DFT results

Crystal	Space group	Case	Functional	Remark	Result	experimental value
DyTl (221) surface	Pm3̄m	-	r2SCAN	-	work function Φ 3.61 eV	-
Fe₆ZnInN₂	C2/m	-	r2SCAN+rVV10	-	theoretical density 7.86 g/cm³; E_hull (compound itself excluded from the hull) 43 meV/atom; cohesive energy per atom 4.40 eV per atom; DOS at the Fermi level 0.58 per eV per atom	-
KAsClF₃	Pbca	-	r2SCAN	-	atomic volume 19.3 A^3/atom	-
FeAs2O6	P-31m	-	HSE06	-	atomic volume 10.1 A^3/atom	-
La₅Al₂	C2/c	-	r2SCAN	-	calculated E_gap 0.00 eV	-
Sc₅Sb₄Te	Immm	-	r2SCAN	98% if the elements aren't told apart	area fraction of the dominant facet family in the Wulff shape 65 %	-
inverse spinel MgIn₂S₄	Imma	-	LDA	-	shear modulus of elasticity 28 GPa; modulus of elasticity in tension 74 GPa	-
Dy₂Pd₂Si₃	Cmcm	-	r2SCAN	4f moments left out	net spin moment 0.00 μ_B/atom	-
Nd2Ir2O7	Fd-3m	-	r2SCAN	4f moments left out; the magnetic order is undecided	magnitude of the spin polarization at the Fermi level 59 %	-
MnTe2O5	P42/nbc	-	r2SCAN+U	-	enthalpy of formation -1.44 eV per atom	-
Hf₃Cu₄Ge₂ (112̄0) surface	P6̄2m	slab: large	r2SCAN	-	meta-GGA (r2SCAN) adsorption energy for *F -2.69 eV	-
In₄Se₃	Pnnm	-	HSE06	-	calculated E_g^dir 0.69 eV; calculated band-gap energy (incl. SOC) 0.68 eV	band gap 0.65 eV